Simulation summary

At the optB88-vdW level, YCuAs in P63/mmc shows a volume of 19.4 Å³ per atom. At the rev-vdW-DF2 level, ordered Si0.25Ge0.75SSe in Imm2 shows a mean electron effective mass of 0.23 electron masses. According to SevenNet-0 (machine-learned potential), Ta2NbRu3Ni3Cu3 in P-1 (remark: doubtful: it relaxed to a cell whose proportions differ from the given one's by over 8%) has a formation energy of -0.08 eV per atom. At the CAM-B3LYP level, CaSiPAs in I212121 shows a theoretical band gap of 4.40 eV. At the HSE06 level, LaZn2Ge2 in P-3m1 shows a density of states within about 0.2 eV of the Fermi level of 0.397 states/eV per atom. According to PBEsol, La3SbAs2 in Immm has a formation energy of -1.42 eV per atom. According to PBEsol, Ag2CuSn in P4/mmm (remark: without LO-TO splitting) has a highest zone-center phonon frequency of 168 cm⁻¹. At the r²SCAN+rVV10 level, LiAuAs2 in C2/m (remark: doubtful: the gap is so narrow that the bands may be inverted) shows a hole mass (harmonic mean over directions) of 0.295 m_e. According to r2SCAN, CaP2N4 in Cc has a volume of 11.6 Å³ per atom. At the Stillinger-Weber (force field) level, ordered Cd0.25Hg0.25Zn0.5S in R3m (-3% [11-20] uniaxial strain) shows a volume of 22.0 Å³ per atom. At the HSE06 level, K2GeBr4 in C2/m (+1% biaxial strain parallel to (001), zero out-of-plane strain) shows a theoretical smallest direct gap of 3.354 eV. At the PET-OMat-S (machine-learned potential) level, LiNbTe2 in P63/mmc (remark: without LO-TO splitting) shows a highest zone-center phonon frequency of 270 cm⁻¹. According to PBEsol, CoAuBi3 in P21/m (-1% (001) biaxial strain) has a lowest optical phonon at the zone centre (negative if imaginary) of 33.38 cm⁻¹. At the SevenNet-l3i5+D3(BJ) (machine-learned potential) level, ZnV2O6 in Amm2 (remark: without LO-TO splitting) shows a highest zone-center phonon frequency of 1019 cm⁻¹. When ZnV2O6 (C2/m) is measured, the highest zone-centre phonon is 914 cm⁻¹ (powder, Raman). According to MACE-MPA-0 (machine-learned potential), CdAl4P4Te in R3m has a bulk modulus of 79 GPa. At the HSE06 level, MgCdGe2P4 in I-4 (remark: doubtful: it includes the strain energy of another functional's geometry) shows a formation energy of -0.26 eV per atom.